Calculated properties

formula & space group & case & functional & result & expt. \\
\hline
Fe5S4 & I4/m, tetragonal & - & DFT-r2SCAN & magnetization M 1.80 μ_B/atom & - \\
Ac4N2S3 & C2/m, monoclinic & - & DFT-HSE06 & calculated minimum direct energy gap 2.345 eV; hole effective mass (harmonic mean over directions) 1.062 m_e & - \\
arsenic & R-3m, rhombohedral & - & r2SCAN+D3(BJ) & average volume per atom 29.2 Å³ per atom & As (Cmce): volume = 22.43 Å³/atom (diffraction) \\
spinel ZnGa2O4 & Fd-3m & +3% uniaxial strain along [110] & SevenNet-0+D3(BJ) (machine-learned potential) & energy relative to the unstrained structure 5.103 meV per atom; uniaxial stress (tension positive) 5.107 GPa & - \\